Within PBE, BiAlPd4Y4 (P4/m) (uniaxial strain ∥ [100]: +3%, transverse dimensions constant) (remark: doubtful) is found to have an energy relative to the unstrained cell of 7.408 meV/atom.

Within revTPSS, hexagonal perovskite caesium magnesium chloride ((0001) in-plane biaxial strain of -3%) is found to have a volume of 27.7 Å³ per atom.

Mn3Co3Ni4 (P4mm) was studied in PBE, where its energy of formation equals 0.04 eV per atom.

ordered Zr0.5Ti0.5Si (Cmmm) was studied in PBE, where its density of states within about 0.2 eV of the Fermi level equals 0.562 states/eV per atom.

FeNi (P-6m2) was studied in EAM (force field), where its volume equals 11.3 Å³ per atom. When FeNi (P4/mmm) is measured, the volume is 11.49 Å³/atom (diffraction).

ordered Sc0.5Al0.5N (P4/mmm) was studied in PBE, where its lowest optical phonon at the zone centre (negative if imaginary) equals 169.8 cm⁻¹.

Within HSE06@PBE, Na2O (Fm-3m) (remark: doubtful: the k-points may have missed a band edge, or a crossing of bands) is found to have a calculated band gap of 3.51 eV.

Zn3Ni (Pm-3m) (at the lattice parameters of NiPt3) was studied in PET-OMat-S (machine-learned potential), where its bulk modulus equals 70 GPa.

Within LDA, Al2InYN4 (Pmm2) (remark: doubtful: it includes the strain energy of another functional's geometry) is found to have an energy of formation of -1.17 eV per atom.

Within PBE, ordered In0.5Ga0.5Sb (P3m1) (remark: doubtful) is found to have a shear modulus (Hill average) of 22.42 GPa, a Young's modulus (Hill average) of 56.33 GPa, an elastic constant C11 of 70.00 GPa, an elastic constant C12 of 25.02 GPa, an elastic constant C13 of 17.79 GPa and an elastic constant C33 of 85.83 GPa.

Within r2SCAN, pyrite-type iron ditelluride (remark: doubtful: it includes the strain energy of another functional's geometry) is found to have an energy relative to the Pnnm structure of 56.44 meV/atom.

Within PBE, GaAu3Ag3Sb (R3m) is found to have a lattice constant a of 4.728 Å, a lattice constant c of 23.52 Å, a density of 12.10 g/cm³ and a mean distance to the nearest neighbour of 2.838 Å.

Within GLLB-SC, SnHfS4 (P-3m1) (external pressure of 2 GPa) is found to have a calculated band gap of 1.48 eV.

Within PBE, ordered Mg0.5Cd0.5Te (P-4m2) is found to have a density of 4.606 g/cm³, a mean distance to the nearest neighbour of 2.830 Å, a lattice constant a of 4.650 Å, a lattice constant c of 6.536 Å and a shortest distance from Cd to another atom of 2.866 Å.

A nanosheet of B2PN was studied in PBE, where its hole mass (harmonic mean over directions) equals 0.310 m_e.

Within r2SCAN, YSc (R-3m) is found to have a density of states within about 0.2 eV of the Fermi level of 1.678 states/eV per atom and a mean Fermi velocity of 2.760 10⁵ m/s.

Within PET-OMat-S (machine-learned potential), ZrWS4 (P-3m1) (remark: doubtful: it includes the strain energy of another functional's geometry) is found to have an energy of formation of -1.00 eV per atom.

bcc caesium was studied in r²SCAN+SOC, where its volume equals 122.9 Å³ per atom. In the lab, it shows a volume of 111.66 Å³/atom (78 K, diffraction).

AlGaLu2O6 (C2/m) was studied in MACE-MPA-0 (machine-learned potential) (remark: without LO-TO splitting), where its top optical phonon equals 725 cm⁻¹.

Within PBEsol, a nanosheet of Mg2Br3F is found to have a hole mass (harmonic mean over directions) of 0.594 m_e.

ordered Ge0.5Si0.5O2 (P-421m) ((100) in-plane biaxial strain of -2.4%) was studied in PET-OMat-S (machine-learned potential), where its energy relative to the unstrained cell equals 15.54 meV/atom and its mean in-plane stress, positive in tension equals -12.55 GPa.

Within B3LYP, rock salt calcium monosulfide (Fm-3m) (uniaxial strain ∥ [001]: +2%, transverse dimensions constant) is found to have a calculated band gap of 3.97 eV. When unstrained CaS (Fm-3m) is measured, the band gap is 4.5 eV.

Within PET-MAD-S 1.6 (machine-learned potential), MgSrOS (R3m) (external pressure of 4 GPa) is found to have a volume of 16.9 Å³ per atom.

Within rev-vdW-DF2, arsenolite (arsenious oxide) is found to have a shear modulus (Hill average) of 11.03 GPa, a Young's modulus (Hill average) of 26.33 GPa, an elastic constant C11 of 25.67 GPa, an elastic constant C12 of 8.61 GPa and an elastic constant C44 of 13.11 GPa. In the lab, As2O3 (amorphous) shows a shear modulus of 4.5 GPa and a Young's modulus of 11.9 GPa.

Within r2SCAN, SrMn2As2 (P-3m1) (+2% biaxial strain in the (0001) plane, other dimensions held) (remark: not the ground state) is found to have a density of states within about 0.2 eV of the Fermi level of 0.858 states/eV per atom, a spin polarisation near the Fermi level of -36.83 % and a largest spin moment on one atom of 3.907 μB. Experimentally, unstrained SrMn2As2 (trigonal CaAl2Si2-type, P-3m1) has an ordered moment of 3.6 μB (for Mn, neutron diffraction).

Within PBE, Sn6ZnMn6 (P6/mmm) is found to have a volume of 17.9 Å³ per atom.

Within PET-MAD-S 1.6 (machine-learned potential), MoNaC3 (Pm-3m) (remark: without LO-TO splitting) is found to have a top optical phonon of 488 cm⁻¹.

Within r2SCAN, rutile niobium(IV) oxide is found to have a lattice constant a of 4.942 Å, a lattice constant c of 2.891 Å, a density of 5.873 g/cm³, a mean distance to the nearest neighbour of 2.005 Å, a shortest distance from Nb to its first shell of neighbours of 2.005 Å and a longest distance from Nb to its first shell of neighbours of 2.076 Å. Experiment gives NbO2 (P42/mnm) a = 4.84, c = 2.99 Å (rutile type, powder) and a density of 5.9 g/cm³ (rutile type).

Within PBEsol, Ga5NSb4 (I-4) is found to have a density of 5.907 g/cm³, a mean distance to the nearest neighbour of 2.307 Å, a lattice constant a of 9.081 Å, a lattice constant c of 5.794 Å and a mean distance from the N site to its 4 nearest neighbours of 1.995 Å.

Within PBEsol, Sc2InAlO6 (Cm) is found to have a density of 4.734 g/cm³, a mean distance to the nearest neighbour of 1.976 Å, a lattice constant a of 11.52 Å, a lattice constant b of 3.104 Å, a lattice constant c of 6.692 Å and a β of the conventional cell of 106.2 °.

Within PBEsol, SnY2SiO7 (Cm) is found to have an energy of formation of -2.92 eV per atom.

GeSi4C5 (Cm) (+3% biaxial strain in the (100) plane) was studied in PBEsol, where its density of states within about 0.2 eV of the Fermi level equals 0.119 states/eV per atom, its energy relative to the unstrained cell equals 12.09 meV/atom and its mean in-plane stress, positive in tension equals 6.006 GPa.